Simulation summary

CdHg8MgSe10 (space group P3m1, no. 156) by PBEsol -> volume 28.7 Å³/atom
AgY (space group Pm-3m, no. 221) by r2SCAN -> volume 23.9 Å³/atom; vs measured: volume 23.70 Å³/atom (diffraction)
dhcp Pd (space group P63/mmc, no. 194) by PBEsol -> volume 14.6 Å³/atom; vs measured: Pd (Fm-3m): volume 14.75 Å³/atom (diffraction)
CdTe2Zn (space group R3m, no. 160) by PBE -> volume 32.5 Å³/atom
AlGaN2 (space group R-3m, no. 166), P = 6 GPa by PBEsol -> volume 8.6 Å³/atom
WC-type NNb, P = 12 GPa by r2SCAN -> volume 10.5 Å³/atom; vs measured: NNb (P-6m2) at ambient pressure: volume 10.44 Å³/atom (diffraction)
MnCoPtNi (space group Pmmm) by PBEsol -> volume 11.9 Å³/atom
CoNiCuGa (space group F-43m) by MACE-MPA-0 (machine-learned potential) -> volume 11.8 Å³/atom
MgO2Zn (space group Cm, no. 8), under uniaxial strain of +1% in the [100] direction by PET-OMat-S (machine-learned potential) -> volume 12.4 Å³/atom
AsPRu2 (space group Pmc21, no. 26) by PET-MAD-S 1.6 (machine-learned potential) -> volume 14.5 Å³/atom
Ge4Sn (space group R3m, no. 160), +1.2% (010) biaxial strain by MACE-MPA-0 (machine-learned potential) -> volume 26.0 Å³/atom
Au4P2Sr (space group R-3m, no. 166) by PBEsol -> volume 19.2 Å³/atom
Co2FeNi (space group P4/mmm, no. 123) by PET-OMat-S (machine-learned potential) -> volume 11.0 Å³/atom
MgPbSe2 (space group R-3m, no. 166) by PBEsol -> volume 24.3 Å³/atom
Co2MoNb (space group P4mm, no. 99) by PBEsol -> volume 13.3 Å³/atom
Al2PAs (space group P3m1) by r²SCAN+D4 -> volume 21.5 Å³/atom